Computed values

At the DFT-PBEsol level, Ga₃PAs₂ [P3m1] shows a bulk modulus of 74 GPa.
According to DFT-PBE, tetragonal ZrO₂ (+1% uniaxial strain along [001], other dimensions held) has an average nearest-neighbor distance of 2.068 Å, a shortest O–neighbor distance in the first coordination shell of 2.068 Å and a maximum distance from O to its first-shell neighbors of 2.068 Å.
According to EAM (force field), PtCuAl₄ [Cmmm] (at 9 GPa) has a V/N of 16 Å3/atom.
At the DFT-PBE level, B2 CoGa (-3.6% uniaxial strain along [110]) shows a lowest optical-branch frequency at the BZ center (negative for an imaginary mode) of 213.4 cm^-1.
According to DFT-PBEsol, GeSiO₄ [Cmmm] (+3% biaxial strain in the (001) plane) has a strain energy per atom of 18.33 meV/atom and a mean in-plane normal stress in the tension-positive convention of 10.88 GPa.
At the DFT-PBEsol level, NaAg2Br2I [P3m1] shows a harmonic mean of the directional hole effective masses of 0.768 m_e, an isotropic shear modulus μ (Hill approximation) of 10.24 GPa, a Hill Young's modulus EH of 27.96 GPa, a c11 of 48.90 GPa and a c12 of 29.38 GPa.
According to PET-OMAD-S (machine-learned potential), In₃GaNAs₃ [Pmm2] (remark: without LO-TO splitting) has a highest phonon wavenumber at q = 0 (without LO–TO splitting) of 396 cm^-1.
At the GFN1-xTB (tight binding) level, an atomically thin sheet of Pt₄SeS₇ (+1% biaxial strain in its plane) shows a harmonic mean of the directional hole effective masses of 1.728 m_e, a strain energy per atom of 1.823 meV/atom and an average in-plane stress (tensile positive) of 0.758 N/m.
At the DFT (LDA) level, Sr₂HfTiO₆ [P4/mmm] (at 4 GPa) (remark: doubtful) shows a harmonic mean of the directional hole effective masses of 1.163 m_e.
According to EAM (force field), TiAg₃ [Pm3̄m] has a V/N of 17 Å3/atom.
According to PET-OMat-S (machine-learned potential), Mn₅FeSn₂ [Amm2] (-2.4% biaxial strain in the (010) plane) has a strain energy per atom of 12.63 meV/atom and a mean in-plane normal stress in the tension-positive convention of -5.904 GPa.
At the PW91 level, an atomically thin sheet of Mo₄Se₇S (+1% biaxial strain in its plane) (remark: doubtful) shows an electron affinity (EA) of 3.9 eV.
According to PET-OMAD-S (machine-learned potential), AuAg₂Cu₂In₇ [P2] has a heat of formation of 0.0 eV per atom.
According to PET-OMat-S (machine-learned potential), ScIn₂AlN₄ [Fmmm] has an isotropic shear modulus μ (Hill approximation) of 107.3 GPa, a Hill Young's modulus EH of 267.6 GPa, a maximum zone-centre phonon frequency ω_max of the modelled cell of 625.8 cm^-1, an energy difference ΔE with respect to the Pmmm ordered configuration of -30.20 meV/atom, a Poisson's ratio (Voigt–Reuss–Hill average) of 0.246 and a polycrystalline longitudinal sound velocity of 7.059 km/s.
According to DFT (r2SCAN), Cs₂AgTaS₄ [Fddd] has an a-axis lattice constant of 5.992 Å, a unit-cell parameter b of 14.29 Å, a cell length c of 24.88 Å, a mass per unit volume of 4.256 g/cm³ and an average nearest-neighbor distance of 2.648 Å. When it is measured, a = 5.976, b = 14.098, c = 24.61 Å (diffraction, on the paper's own axes).
At the optB88-vdW level, YAg [Pm3̄m] shows a V/N of 24 Å3/atom. Experimentally, it has a volume of 23.70 Å³/atom (diffraction).